Q: What does r²SCAN0 give for 1T-ZrS2?
A: The clamped-ion dielectric permittivity ε(∞) is 6.29.
Measurements on it find an electronic permittivity of 9.23 (CdI2 type, in the basal plane, 298 K, infrared reflectance).

Q: What does HSE06+D3 give for double perovskite Ba2GdNbO6 (space group I4/m, #87)?
A: The clamped-ion dielectric permittivity ε(∞) is 4.29.

Task: estimate the r2SCAN meta-GGA result for scheelite CaWO4.
Answer: clamped-ion dielectric permittivity ε(∞) 3.61
Measurements on it find an electronic permittivity of 3.65 (scheelite, in the basal plane).

Q: What does HSEsol give for brown phase BaNd2CuO5?
A: The clamped-ion dielectric permittivity ε(∞) is 4.51.

Task: estimate the revPBE result for orthorhombic CaTa2O6 (space group Pnma, #62).
Answer: clamped-ion dielectric permittivity ε(∞) 4.84

Task: estimate the PBE+D3 result for beta-K2CrO4.
Answer: clamped-ion dielectric permittivity ε(∞) 2.78

Q: What does r²SCAN+rVV10 with independent particles and r²SCAN+rVV10's gap give for wurtzite CdS (space group P63mc) (on the r2SCAN+rVV10 structure)?
A: The clamped-ion dielectric permittivity ε(∞) is 5.67.
Experiment gives it an electronic permittivity of 5.2 (wurtzite, averaged).

Task: estimate the r²SCAN+D3 result for GaSb-I.
Answer: clamped-ion dielectric permittivity ε(∞) 15.1
Experiment gives it an electronic permittivity of 14.4 (cubic).

Task: estimate the revPBE result for columbite-type MgNb2O6.
Answer: clamped-ion dielectric permittivity ε(∞) 4.80

Task: estimate the PBE0 result for hexagonal Be3Al2Si6O18 (space group P6/mcc, #192).
Answer: clamped-ion dielectric permittivity ε(∞) 2.39

Task: estimate the PBE0 result for rock salt CaS.
Answer: clamped-ion dielectric permittivity ε(∞) 4.40

Task: estimate the RPBE result for wurtzite BeO (space group P63mc).
Answer: clamped-ion dielectric permittivity ε(∞) 3.10
When BeO (P63mc) is measured, the electronic permittivity is 2.9 (square of refractive index).

Task: estimate the RPBE result for LiH (space group Fm-3m).
Answer: clamped-ion dielectric permittivity ε(∞) 4.15
As measured, it has an electronic permittivity of 3.6 (table mostly at 300 K).

Task: estimate the r2SCAN meta-GGA result for corundum-type Mg4Ta2O9 (space group P-3c1, #165).
Answer: clamped-ion dielectric permittivity ε(∞) 3.54

Q: What does revPBE give for scheelite-type SrMoO4 (space group I41/a, #88)?
A: The clamped-ion dielectric permittivity ε(∞) is 3.43.

Task: estimate the revPBE+D3 result for monoclinic Bi4O3(BO3)2 (space group P21/c, #14).
Answer: clamped-ion dielectric permittivity ε(∞) 5.50

Task: estimate the revPBE+D3 result for GdFeO3 (space group Pnma).
Answer: clamped-ion dielectric permittivity ε(∞) 11.1

Q: What does r²SCAN+D3 give for monoclinic Li3BO3 (space group P21/c, #14)?
A: The clamped-ion dielectric permittivity ε(∞) is 2.55.

Q: What does DFT-LDA give for monoclinic La2Ti2O7?
A: The clamped-ion dielectric permittivity ε(∞) is 5.79.

Task: estimate the DFT (PBE) result for monoclinic BaNd2Ti3O10 (space group P21/m, #11).
Answer: clamped-ion dielectric permittivity ε(∞) 5.35

Task: estimate the BLYP result for zinc blende AlP.
Answer: clamped-ion dielectric permittivity ε(∞) 7.88
Measurements on AlP (F-43m) find an electronic permittivity of 7.5 (zinc-blende).

Q: What does BLYP give for double perovskite Ba2MgWO6?
A: The clamped-ion dielectric permittivity ε(∞) is 4.38.

Task: estimate the HSE06 hybrid DFT result for CdCl2-type CoCl2 (space group R-3m).
Answer: clamped-ion dielectric permittivity ε(∞) 2.96

Task: estimate the HSEsol result for tetragonal Bi2O2Se (space group I4/mmm, #139).
Answer: clamped-ion dielectric permittivity ε(∞) 10.6
As measured, it has an electronic permittivity of 13.3 (single crystal, in the basal plane, infrared reflectivity fit).

Task: estimate the r²SCAN with independent particles and r²SCAN's gap result for chalcopyrite ZnGeP2 (space group I-42d) (on the r2SCAN structure).
Answer: clamped-ion dielectric permittivity ε(∞) 10.8
Experiment gives ZnGeP2 (I-42d) an electronic permittivity of 10.07 (chalcopyrite).

Task: estimate the RPBE result for monoclinic CaCuP2O7 (space group P21/c, #14).
Answer: clamped-ion dielectric permittivity ε(∞) 3.48

Task: estimate the HSEsol result for monoclinic Ba3Sr2Ti5O15 (space group C2/m, #12).
Answer: clamped-ion dielectric permittivity ε(∞) 5.33

Task: estimate the HSEsol result for CoTiO3 (space group R-3).
Answer: clamped-ion dielectric permittivity ε(∞) 5.28
Experiment gives it an electronic permittivity of 4.08 (ilmenite, single crystal, along c, 300 K, far-infrared reflectivity fit).

Q: What does HSE06 hybrid DFT give for T′-Nd2CuO4 (space group I4/mmm, #139) (at the r2SCAN-D3 optimized geometry) (remark: on the structure from r²SCAN+D3)?
A: The clamped-ion dielectric permittivity ε(∞) is 4.72.

Q: What does HSEsol give for monoclinic Bi2Mo2O9 (space group P21/c, #14)?
A: The clamped-ion dielectric permittivity ε(∞) is 4.72.

Task: estimate the DFT (PBE) result for trigonal Ba3MgNb2O9 (space group P-3m1, #164).
Answer: clamped-ion dielectric permittivity ε(∞) 4.83

Task: estimate the r2SCAN meta-GGA result for malayaite (CaSnSiO5).
Answer: clamped-ion dielectric permittivity ε(∞) 3.21